First-principles data

2H-silver (starting from hexagonal close packing) was studied in optB86b-vdW, where its near-Fermi-level density of states (DOS, window half-width ≈ 0.2 eV) equals 0.288 states/eV per atom.
Measurements on unstrained NiS (hexagonal NiAs-type, low-temperature phase, P63/mmc) find a band gap of 0.15 eV (single crystal, optical reflectivity). alpha-NiS (P63/mmc) (-1.6% uniaxial strain along [1-100]) was studied in r²SCAN, where its calculated bandgap equals 0.0 eV.
In the lab, TiAl (γ, P4/mmm) shows a Poisson's ratio of 0.238. Within MACE-MPA-0 (machine-learned potential), L10 titanium aluminide is found to have an elastic constant C44 of 117.4 GPa, a VRH Poisson's ratio of 0.261, a v_L (polycrystal) of 7.557 km/s, a polycrystalline transverse sound velocity of 4.295 km/s and a Debye temperature from elastic wave velocities of 562.4 K.
Within r²SCAN, L11 NiCu (R-3m) is found to have an average volume per atom of 11 Å³/atom.